When Al₂B₃N₅ (R3m) ((0001) in-plane biaxial strain of -2.25%, no out-of-plane cell relaxation) is calculated with DD-RSH-CAM, the calculated bandgap energy is 4.64 eV.
When Sr2SnGaSi (Pm) is calculated with DFT-PBEsol, the elastic Debye temperature θ_D is 261.3 K.
When MgScIrSi (F-43m) is calculated with WC, the V/N is 15.2 Å^3/atom.
When Sr₂PtAl (R3m) (+2% axial strain along [11-20] at fixed cross-section) is calculated with BEEF-vdW, the D(E) averaged from about 0.2 eV below to about 0.2 eV above E_F is 0.854 states/eV per atom, the average Fermi velocity is 4.116 10⁵ m/s, the energy relative to the unstrained structure is 1.962 meV/atom and the stress along the uniaxial loading direction (positive for tension) is 0.902 GPa.
When Cd₂HgZn₃Se₆ (P3m1) is calculated with revPBE0, the calculated bandgap energy is 1.93 eV.
When Nb₅Mo (Cmmm) (-3.6% [010] uniaxial strain) is calculated with TM, the calculated bandgap energy is 0.00 eV.
When A15 V₃Ir is calculated with PBEsol+DMFT, the largest screened d-shell local moment in the paramagnetic phase is 0.153 μB, the largest instantaneous d-electron local moment is 1.851 μB and the effective mass enhancement is 1.229.
When Zr6RuAlC4 (P-6m2) is calculated with SCAN+rVV10 (remark: doubtful: it includes the strain energy of another functional's geometry), the formation energy per atom is -0.83 eV per atom.
We ran DFT-r2SCAN on CsZn₄BiAs₂ (P4/mmm) (-2% [001] uniaxial strain) (remark: without LO-TO splitting) and found that its maximum zone-center phonon frequency (no LO-TO splitting) is 215 1/cm.
We ran DFT (LDA) on SiC2N4 (Pn-3m) and found that its mean electronic dielectric constant ε_∞ is 2.612, its directionally averaged long-wavelength refractive index is 1.616 and its linear birefringence (e-ray index minus o-ray index) is 0.000.
We ran HSE03+SOC on BaZnGa₂Al (I-4m2) (+2% axial strain along [001] at fixed cross-section) and found that its calculated bandgap energy is 0.00 eV.
We ran DFT-HSE06 on Cs₂K₂Cd₄AsP₃ (Cm) (under an applied pressure of 1 GPa) and found that its maximum first-shell Cd–neighbour separation r_max is 2.607 angstrom and its relative volume change is -3.515 %.
When Nb₄PdAg (Cmmm) is calculated with MACE-MPA-0 (machine-learned potential), the G_H is 57.52 GPa, the polycrystalline Young's modulus (Hill) is 154.1 GPa, the polycrystalline Poisson's ratio ν (Hill average) is 0.339, the polycrystalline longitudinal elastic wave velocity v_l is 5.045 km s⁻¹, the v_t (polycrystal) is 2.488 km s⁻¹ and the elastic Debye temperature θ_D is 320.6 K.
We ran rVV10 on ZnSeSC₂O₆F₆ (R3) and found that its incompressibility is 18 GPa.
We ran DFT (LDA) on MnIrRhSn (Pmmm) (remark: not the ground state) and found that its V/N is 14.7 Å^3/atom.
When Nb₂NiRh₃Al₆ (I4mm) is calculated with DFT-r2SCAN, the formation energy per atom is -0.80 eV per atom.
We ran SOGGA11 on ZnHgSe2 (P3m1) (remark: without LO-TO splitting) and found that its maximum zone-center phonon frequency (no LO-TO splitting) is 223 1/cm.
We ran DFT-r2SCAN on BaWF₆ (Fm-3m) (+2% [001] uniaxial strain) and found that its crystallographic density D_x is 3.762 g cm⁻³, its average nearest-neighbor distance ⟨d_NN⟩ is 2.044 angstrom, its shortest Ba–neighbor distance in the first coordination shell is 2.580 angstrom, its maximum first-shell Ba–neighbour separation r_max is 2.678 angstrom and its mean strain normal to the load axis is -0.157 %.
We ran DFT-PBEsol on Ti₈Hg (I4/mmm) and found that its V/N is 16.9 Å^3/atom.
When ScAl₂N₃ (I-4m2) is calculated with PET-OMAD-S (machine-learned potential), the V/N is 11.6 Å^3/atom.
When AuSbO4 (C2/c) is calculated with DFT-r2SCAN, the V/N is 16.6 Å^3/atom.
We ran optB88-vdW on Ta₆Zn₂AlIn₃ (I4mm) and found that its V/N is 18.0 Å^3/atom.
When wulfenite (PbMoO₄) is calculated with PET-OMAD-S (machine-learned potential), the V/N is 14.7 Å^3/atom. In experiments on PbMoO4 (I41/a), the volume is 14.90 Å³/atom (diffraction).
When BaMgBiH (P3m1) is calculated with MACE-MPA-0 (machine-learned potential), the V/N is 27.4 Å^3/atom.